DFT results

Calculations on ZrScFePd [I4/mmm] with hybrid DFT (HSE06) (remark: doubtful) yield an average volume per atom of 18 Å3/atom.
With DFT (r2SCAN), we obtain for Cd2SeTe [I-42d] an average volume per atom of 32 Å3/atom.
Calculations on Ca3SiO [Imma] (+1% biaxial strain in the (001) plane) with r²SCAN+D3(BJ) yield an average volume per atom of 21 Å3/atom. Measurements on unstrained Ca3SiO (Pnma) find a volume of 20.98 Å³/atom (diffraction).
With revTPSS, we obtain for Ba2BeN2 [I4/mmm] (+0.75% uniaxial strain along [100]) an average volume per atom of 20 Å3/atom.
With PET-MAD-S 1.6 (machine-learned potential), we obtain for Nb2Ni3Co [R-3m] (at 7.5 GPa) an average volume per atom of 12 Å3/atom.
Calculations on Pt2Ge2TeS [P2_1] (at 20 GPa) with r²SCAN+SOC yield an average volume per atom of 17 Å3/atom.
Calculations on CaLa2Se3 [P-3m1] with MS0 yield an average volume per atom of 28 Å3/atom.
With hybrid DFT (HSE06), we obtain for LaRh2Si2N [I4/mmm] (+4.5% biaxial strain in the (100) plane) an average volume per atom of 16 Å3/atom.